Calculations on Mg₂Sc₆O (space group No. 225) (-1.2% biaxial strain in the (001) plane) with r2SCAN+D3(BJ)-ATM yield a volume of 20.3 Å³/atom.
Calculations on Rb₂InBr₄Cl (space group No. 107) with DFT-PBEsol yield a volume of 36.4 Å³/atom.
With DFT-PBEsol, we obtain for CaPtGa6 (space group P4/mmm) a volume of 18.9 Å³/atom.
Calculations on GeSe₃ (space group No. 11) (-1.6% biaxial strain in the (001) plane) with rev-vdW-DF2 yield a volume of 24.2 Å³/atom.
Calculations on RuRhNiCo (space group No. 35) with hybrid DFT (HSE06) (remark: doubtful: the cell isn't fully relaxed) yield a volume of 13.3 Å³/atom.
With DFT-PBEsol, we obtain for Zn₄SeSTe₂ (space group No. 82) a volume of 24.2 Å³/atom.
With PET-OMAD-S (machine-learned potential), we obtain for V₅B₆ (space group No. 65) (-1.2% biaxial strain in the (001) plane) a volume of 8.4 Å³/atom.
With optPBE-vdW, we obtain for Cu₂CrBr₆ (space group No. 146) a volume of 26.9 Å³/atom.
Calculations on InB₃N₄ (space group No. 38) (+1.5% biaxial strain in the (010) plane) with DFT (r2SCAN) yield a volume of 10.0 Å³/atom.
With vdW-DF2, we obtain for C₂₈H₁₄Cl₂N₄ (space group No. 2) a volume of 11.2 Å³/atom. In experiments on it, the volume is 11.19 Å³/atom (274 K, diffraction).
With hybrid DFT (HSE06), we obtain for Na₂H₄InO₄Cl (space group No. 129) a volume of 13.4 Å³/atom.
Calculations on Hf₃Zr₃PtNi (space group No. 146) with DFT (r2SCAN) yield a volume of 19.5 Å³/atom.
Calculations on RhCo₃Ni₂Ga₆ (space group No. 139) with DFT (r2SCAN) yield a volume of 12.2 Å³/atom.
Calculations on KLaSn2O6 (space group I-42m) (-1% biaxial strain in the (001) plane) with DFT-PBEsol yield a volume of 13.1 Å³/atom.
With WC, we obtain for IrAl₈ (space group No. 139) a volume of 15.4 Å³/atom.
Calculations on Pt3Al5 (space group C2/m) with EAM (force field) (remark: doubtful: it relaxed to a cell whose proportions differ from the given one's by over 8%) yield a volume of 15.3 Å³/atom.